PBEsol run on NiCu3 (Pmmm), (110) surface, 6.1 Å film (remark: doubtful) finished: N(E) within ~0.2 eV of E_F = 0.479 states/eV per atom
PBEsol run on tetragonal YCo₂B₂ (I4/mmm, no. 139), Pd_Co, 1 in 10 finished: N(E) within ~0.4 eV of E_F = 0.381 states/eV per atom
PBE0@PBE run on monoclinic HfSSe (Cm, no. 8) finished: calculated bandgap energy = 1.94 eV
rev-vdW-DF2 run on trigonal SnGe₅Si₂ (P3m1, no. 156), As_Sn, 1 in 4 finished: N(E) within ~0.4 eV of E_F = 0.172 states/eV per atom
Stillinger-Weber (force field) run on Zn3SeTe2 (P3m1) finished: mean atomic volume = 26.5 Å³/atom
PBE run on L10 IrV, (110) facet, 7.7 Å film finished: calculated bandgap energy = 0.00 eV
PBE run on rhombohedral TiTaC₂ (R3̄m, no. 166), (112̄0) facet, 4.6 Å film finished: electron work function = 3.61 eV
PBEsol run on L10 FePt (P4/mmm, no. 123) finished: unit-cell edge length a = 2.686 Å, c lattice constant = 3.717 Å, crystallographic density D_x = 15.54 g/cc, mean nearest-neighbor separation = 2.657 Å, shortest interatomic distance d_min = 2.657 Å [lab value: a = 2.722, c = 3.7 Å (diffraction); FePt (tetraferroplatinum, P4/mmm): density = 15.07 g/cm³]
optB88-vdW run on trigonal B₂NP (P3m1, no. 156), (112̄0) facet, 5.8 Å film finished: E_vac − E_CBM = 4.52 eV
r2SCAN+rVV10 run on trigonal HfZrS₃Se (P3m1, no. 156), neutral V_S (site 2 of 3), 24-atom cell (remark: doubtful: the moment doesn't fit the electron count, so bands are partly filled on this k-mesh) finished: cell spin magnetic moment = 1.107 Bohr magnetons, largest atomic spin magnetic moment = 0.155 Bohr magnetons
PBEsol run on monoclinic Sc₂Ge₄TaNbO₁₆ (C2, no. 5) finished: formation energy = -2.48 eV atom⁻¹
PBE run on CoAg (P4/nmm), (110) surface, 7.7 Å film finished: total magnetic moment per atom = 0.86 μ_B/atom
r²SCAN run on Y3Sc3FeSbP (Pm) finished: N(E) within ~0.4 eV of E_F = 0.901 states/eV per atom, mixing enthalpy with respect to Amm2 Y₃Sc₃FeSb₂ and Amm2 Y₃Sc₃FeP₂ = 8.877 meV/atom
LDA run on epsilon-InSe, two-dimensional crystal, 1 layer finished: valence band maximum below the vacuum level = 6.21 eV
LDA run on NiAs-type CrSb (P63/mmc), (10-10) surface, 3.4 Å film finished: total magnetic moment per atom = 1.58 μ_B/atom
PBE run on cubic Co (Fm3̄m, no. 225), (110) facet, 11.0 Å film finished: electron work function = 4.45 eV [lab value: Co (fcc, Fm-3m): work function = 5 eV]
PBE run on Ga2Al2N3As (Cm), neutral N interstitial, 32-atom cell, from the pure elements finished: formation energy E_f = 1.88 eV
PET-OMAD-S (machine-learned potential) run on tetragonal BaNiS₂ (P4/nmm, no. 129), (100) facet, 8.8 Å film finished: surface energy σ = 0.70 J m⁻²
HSE06@PBE run on greenockite (CdS), (112̄0) facet, 4.1 Å film finished: valence band maximum below the vacuum level = 6.85 eV [lab value: CdS (P63mc): ionisation energy = 7.21 eV]
WC run on WMoSi₄, (100)-cut slab, about 8 Å thick ({001} on the underlying tetragonal axes), with Ge for the outermost Si finished: N(E) within ~0.2 eV of E_F = 0.600 states/eV per atom
r²SCAN run on hexagonal TiReSi (P6̄2m, no. 189), (101̄0) facet, 13.8 Å film finished: N(E) within ~0.2 eV of E_F = 0.542 states/eV per atom
LDA run on hexagonal Ni₆MoSi₆ (P6/mmm, no. 191), (101̄1) facet, 11.0 Å film finished: N(E) within ~0.2 eV of E_F = 0.632 states/eV per atom
PBEsol run on orthorhombic GdScO₃, (001) facet, 8.2 Å film finished: E_vac − E_CBM = 2.84 eV
PBEsol run on orthorhombic CsRbSe₃ (Cmc2₁, no. 36) finished: avg. distance from Cs to its 7 NNs = 3.582 Å